We ran HSE06+D3 on BiYO2S [P3m1] and found that its net magnetization is 0.00 Bohr magnetons per atom.
When AcPdN [P42/mmc] is calculated with DFT-r2SCAN, the atomic volume is 19.8 Å³ per atom.
When the (11-20) surface of SmAlO3 [R-3c] is calculated with DFT-r2SCAN, the surface formation energy is 1.57 J/m2.
When ScNaTe2 [R-3m] is calculated with r²SCAN+rVV10, the enthalpy of formation is -1.41 eV per atom.
When the (10-10) surface of Y2Sn [P63/mmc] is calculated with DFT-r2SCAN, the surface formation energy is 1.07 J/m2.
When CaBa2H6 [P-3] is calculated with DFT-r2SCAN, the crystal density is 3.55 g cm⁻³, the signed distance to the hull of all other phases (positive above) is 31 meV per atom and the atomization energy per atom is 2.86 eV per atom.
When Al2Pd5Np [I4/mmm] is calculated with DFT-r2SCAN, the atomic volume is 16.1 Å³ per atom.
We ran HSE06+D3 on Ruddlesden–Popper Cd2Cs3Cl7 and found that its calculated energy band gap is 3.87 eV. Measurements on Cd2Cs3Cl7 (Ruddlesden-Popper n=2, I4/mmm) find an optical gap of 4.7 eV (nanostructure, diffuse reflectance UV-vis).
When CdPt5As [P4/mmm] is calculated with DFT-r2SCAN, the crystal density is 16.86 g cm⁻³, the signed distance to the hull of all other phases (positive above) is -24 meV per atom, the atomization energy per atom is 4.92 eV per atom and the D(E_F) is 0.41 per eV per atom.
When Cs2F [P-3m1] is calculated with vdW-DF3-opt2, the atomic volume is 46.1 Å³ per atom.
When the (10-1) Ga2BeI4 surface [P21] (against: Si) is calculated with HSE06, with the vacuum from r²SCAN+rVV10, the ionization potential from the HSE06 hybrid functional is 5.75 eV and the electron affinity χ calculated with HSE06 is 2.78 eV.
When InSe with 20% GaSe, doped with 10^16.7 cm⁻³ Cd, grown at 325 °C with anion share 1 is calculated with VASP (PBEsol with hybrid band edges), the log₁₀ of the hole density in cm⁻³ is 16.01, the log10(compensating charge concentration [cm^-3]) is 16.46, the base-10 logarithm of the equilibrium solubility in cm⁻³ is 15.25 and the supersaturation expressed as a chemical potential difference is 0.320 eV.
When the (0001) C14 Laves phase Re2Y surface is calculated with DFT-r2SCAN, the work function φ is 2.62 eV.
We ran Tsu-Esaki tunnelling with the PBEsol/HSE06 barrier and PBEsol band mass on the TiN/HfO2(1.9 nm)/SiO2(0.7 nm) MOS structure whose oxygen and contact planes respectively contain 3 N and 4 Ga and found that its log₁₀ of the gate current density J_g is -5.64 A/cm².
When the (10-13) AuScSi surface [P-6m2] is calculated with DFT-PBE, the surface formation energy is 1.31 J/m2.
We ran DFT-PBE on the (100) RhNb surface [Pmma] and found that its work function φ is 4.45 eV.
We ran DFT-r2SCAN on V2TlCs3O6F2 [P21/m] and found that its net magnetization is 0.00 Bohr magnetons per atom.
When Cu8Sn2Se2S7 [P1] is calculated with DFT-r2SCAN, the enthalpy of formation is -0.35 eV per atom.
We ran DFT-r2SCAN on Al4Y3C5 [P3m1] and found that its crystal density is 4.19 g cm⁻³, its atomization energy per atom is 5.68 eV per atom and its D(E_F) is 0.283 per eV per atom.
When W2Se3S [P21/m] is calculated with DFT-HSE06, the calculated smallest direct band-gap energy E_g,dir is 1.79 eV.
We ran VASP (mBJ) on a Ga3InAs4 layer with thickness d = 1 µm and doping N = 3·10¹⁶ cm⁻³ and found that its V_(BR) is 28.5 V, its log₁₀ tunnelling current density at breakdown is -7.76 A/cm², its electron ionization threshold E_th is 2.89 eV, its electron drift velocity at the onset of breakdown is 0.446 10⁷ cm/s and its field giving 10⁴ impact ionizations per hole per centimeter is 0.338 MV/cm.
We ran PBEsol energies in the five-frequency model on Sb impurity in Cu at 300 °C and found that its solute tracer diffusion activation energy is 1.73 eV.
When CrB-type YbSi is calculated with r²SCAN+rVV10, the net magnetization is 0.00 Bohr magnetons per atom.
When GaN: the GaN(10−10) surface with 1 Ga and 4 H added, structure 94a576 is calculated with our DFT code (PBEsol), the energy relative to the starting structure is -2.49 eV.
When InTe2 [R-3m] is calculated with r²SCAN+rVV10, the atomic volume is 36.1 Å³ per atom.
When B4AsP3 [P-43m] is calculated with DFT-HSE06, the calculated smallest direct band-gap energy E_g,dir is 1.91 eV.
When Sn3CuOs2Nb3 [Cc] is calculated with DFT-r2SCAN, the net magnetization is 0.00 Bohr magnetons per atom.
When Pt2Ti [I4/mmm] is calculated with DFT-r2SCAN, the crystal density is 15.57 g cm⁻³, the atomization energy per atom is 6.25 eV per atom and the D(E_F) is 0.63 per eV per atom.
When Y2MoTe3O12 [Pnma] is calculated with r²SCAN+D4, the crystal density is 5.59 g cm⁻³ and the signed distance to the hull of all other phases (positive above) is -23 meV per atom.
We ran DFT-PBE on the (10-10) surface of delta′-NbN [P63/mmc] and found that its work function φ is 3.59 eV. When NbN (phase not stated) is measured, the work function is 3.92 eV.
We ran DFT-HSE06 on Be3Te2I2 [I-42d] and found that its calculated smallest direct band-gap energy E_g,dir is 3.41 eV.
We ran DFT-r2SCAN on HfSiAs [Pnma] and found that its atomic volume is 17.7 Å³ per atom.